Calculated properties

With HSE06, we obtain for DyTaN2S in P3m1 (remark: 4f levels left out) a calculated lowest direct bandgap of 2.50 eV. With r²SCAN, we obtain for tetragonal technetium aluminum germanide TcAlGe in P4/mmm, No. 123 a calculated density of 7.72 g cm⁻³, a formation energy with respect to competing phases of 45 meV per atom, an atomization energy per atom of 4.99 eV/atom and an electronic density of states at the Fermi level N(E$_F$) of 0.07 per eV per atom. Calculations on orthorhombic bismuth titanium vanadium oxide BiTiVO$_6$ in P2$_1$2$_1$2, No. 18 with r2SCAN, static, by perturbation theory yield a powder-averaged static SHG coefficient of 3.35 pm/V and a maximum static SHG coefficient for parallel polarizations of 4.58 pm/V. In experiments on BiB3O6 (C2), the band gap is 4.55 eV (single crystal). Calculations on gamma-bismuth triborate with HSE06 yield a calculated E$_g$ of 4.93 eV. Calculations on trigonal lanthanum gallium aluminum nitride LaGa$_2$AlN$_4$ in P3$_1$21, No. 152 with r²SCAN yield an enthalpy of formation of -1.03 eV/atom. Calculations on trigonal Mg$_2$TeSe in P3m1, No. 156 with an independent-particle absorption spectrum (r2SCAN+rVV10, shifted to HSE06's gap) yield a calculated absorption onset relative to the band gap of 0.49 eV, a birefringence at a wavelength of 589 nm of 0.039 and a refractive index at 589 nm of 2.31. Calculations on monoclinic scandium gallium rhodium oxide ScGa$_2$RhO$_6$ in P2$_1$/m, No. 11 with HSE06 yield a 300 K lattice thermal conductivity (LTC) along a from the Peierls–Boltzmann equation using HSE06 of 14.96 W/(m·K), a lattice thermal conductivity along the b axis at room temperature from the Boltzmann transport equation with HSE06 of 44.35 W/(m·K), a lattice thermal cond. κ$_{latt}$ ∥ c (T = 300 K, HSE06, Boltzmann eq.) of 20.65 W/(m·K), a Λ$_{50}$ at room temperature (phonon BTE, HSE06) of 94.4 nm, an orientation-averaged phonon thermal conductivity at room temperature excluding phonon-isotope scattering (BTE with the HSE06 hybrid functional) of 27.22 W/(m·K) and a proportion of heat-carrying phonon scattering due to 4-phonon interactions at room temperature (Peierls-Boltzmann equation, HSE06 hybrid functional) of 3.7 %. With r2SCAN with the gap of G0W0 from r2SCAN, with independent particles, we obtain for hexagonal yttrium magnesium nitride YMg$_3$N$_3$ in P6$_3$/mmc, No. 194 (gap: G0W0, wavelength: 193, period: 100, width: 30, height: 150) a n (film, λ = 193 nm) of 2.44 and a film k at 193 nm of 0.98. With r²SCAN, we obtain for rhombohedral lutetium iodide (LuI$_3$) in R$\bar{3}$c, No. 167 a G of 14 GPa and a Young's modulus E of 34 GPa. With r²SCAN, we obtain for monoclinic scandium oxide Sc$_5$O$_7$ in C2/m, No. 12 a room-temperature resistivity of 56.2 micro-ohm cm. Calculations on tetragonal barium strontium bismuth fluoride Ba$_6$SrBi$_3$F$_8$ in P4/mmm, No. 123 with r2SCAN+rVV10 yield a transparency bandwidth above the lowest plasmon energy of 1.39 eV, a hyperbolic window width ΔE of 1.78 eV, a chroma in the L*a*b* color space of 52, a CIELAB lightness of 50, a CIELAB red–green component of 47 and a b* of 22. With strained cells' levels (r2SCAN, without spin-orbit coupling), we obtain for cubic lanthanum gold antimonide La$_3$Au$_3$Sb$_4$ in I$\bar{4}$3d, No. 220 (temperature: 300, bands: hse06, carriers: electrons, doping: 19) a CBM deformation potential E$_{def}$ of 1.2 eV. With r2SCAN with the gap of HSE06, with independent particles, we obtain for LiAgPbTe2 in P3m1 (gap: HSE06, wavelength: 365, period: 100, width: 30, height: 150) a n (film, λ = 365 nm) of 3.56 and a film k at 365 nm of 2.95. With HSE06, we obtain for Ag2InGaTe2Se2 in C2 a calculated lowest direct bandgap of 1.12 eV. With r2SCAN+U, we obtain for orthorhombic bismuth nickelate (BiNiO$_3$) in Pnma, No. 62 (temperature: 300) a four-phonon contribution to the total scattering rate of heat-carrying phonons at room temperature (BTE, r2SCAN+U) of 6.3 % and a mean free path at which the normalized cumulative κ$_{ph}$ reaches 0.5 at room temperature in r²SCAN+U BTE calculations of 49.3 nm. Calculations on SrTa3O6 in Immm with r²SCAN (remark: only rough, in a semimetal) yield an ω$_p$,mid/ω$_p$,max (principal values) of 0.63. With r²SCAN, we obtain for trigonal beryllium hafnium nitride BeHfN$_2$ in P3m1, No. 156 a V/N of 10.4 Å^3/atom. With anisotropic Eliashberg theory in r2SCAN, we obtain for orthorhombic cobalt digermanide (CoGe$_2$) in Cmce, No. 64 an anisotropic Migdal–Eliashberg critical temperature T$_c$ (r²SCAN, SOC-corrected where applicable) of 0.0 K. With r²SCAN, we obtain for triclinic lithium niobium oxide Li$_{11}$Nb$_{12}$O$_{36}$ in P1, No. 1 a bulk elastic modulus of 111 GPa. Calculations on orthorhombic phosphorus pentoxide (P$_2$O$_5$) in Fdd2, No. 43 (temperature: 300, grain: 20) with Boltzmann equation in PET-MAD, on a structure that the potential relaxed and DFT didn't yield a mean LTC in 20 nm grains at room temperature from Boltzmann transport calculations using a machine-learned force field of 2.11 W/(m·K). With HSE06, we obtain for tetragonal CdAsP in P4$_1$22, No. 91 a calculated E$_g$ of 1.17 eV. Calculations on Zr8C2N3 in C2/m with r²SCAN yield a bulk elastic modulus of 181 GPa. With r2SCAN+D4, we obtain for rhombohedral bismuth cadmium sulfide Bi$_2$CdS$_4$ in R$\bar{3}$m, No. 166 a V/N of 24.5 Å^3/atom. With PBEsol, we obtain for tetragonal palladium gold oxide Pd$_5$Au$_2$O$_8$ in P4$_1$2$_1$2, No. 92 a V/N of 13.0 Å^3/atom. With r²SCAN, we obtain for MnRh2O4 in Fd-3m a site magnetic moment (max.) of 3.94 μB, a saturation magnetisation μ_0M_s of 0.00 T and a min(E$_{non}$-FM) − E$_{FM}$ of -16 meV per magnetic atom. Calculations on TeS2 in R-3m with r2SCAN+D4 yield a calculated E$_g$ of 0.49 eV. With r²SCAN, we obtain for trigonal lithium silver fluoride Li$_3$Ag$_2$F$_4$(01$\bar{1}$6) in P$\bar{3}$m1, No. 164 a surface energy γ of 0.48 J/m^2. Calculations on the (001) surface of Ag3SbTe4 in I-42m with r²SCAN yield a surface energy γ of 0.22 J/m^2. Calculations on orthorhombic mercury zinc selenide HgZnSe$_2$ in Pna2$_1$, No. 33 (temperature: 300) with derived from AMSET without the carriers' screening of phonons (r2SCAN's bands fitted to HSE06's, with spin-orbit coupling), and from the phonons' Boltzmann equation (r2SCAN) yield a peak n-type ZT at 900 K with the lattice thermal conductivity scaled from 300 K of 0.8. Calculations on Mg3NiO4 in Pm-3m (temperature: 300) with HSE06 yield a proportion of heat-carrying phonon scattering due to 4-phonon interactions at room temperature (Peierls-Boltzmann equation, HSE06 hybrid functional) of 6.2 % and a Λ$_{50}$ at room temperature (phonon BTE, HSE06) of 203.6 nm. With r2SCAN+rVV10, we obtain for monoclinic copper zirconium telluride Cu$_2$ZrTe$_3$ in C2/m, No. 12 a bulk elastic modulus of 49 GPa. Calculations on the (001) surface of NbWGeSi3 in P4mm with r²SCAN yield a surface energy γ of 1.87 J/m^2.